crystal & space group & system & method & remark & volume per atom [Å^3/atom] & experiment \\
\hline
MgCoO2 & Pmc2_1 & - & PET-OMat-S (machine-learned potential) & not the ground state & 12 & - \\
In3GaN3As & P3m1 & -1% biaxial strain in the (11-20) plane & DFT (PBE) & - & 18 & - \\
NbWMoSi6 & Fmm2 & - & DFT (PBEsol) & - & 14 & - \\
CdPtF6 & R-3 & - & PET-OMAD-S (machine-learned potential) & - & 14 & volume = 13.82 Å³/atom (diffraction) \\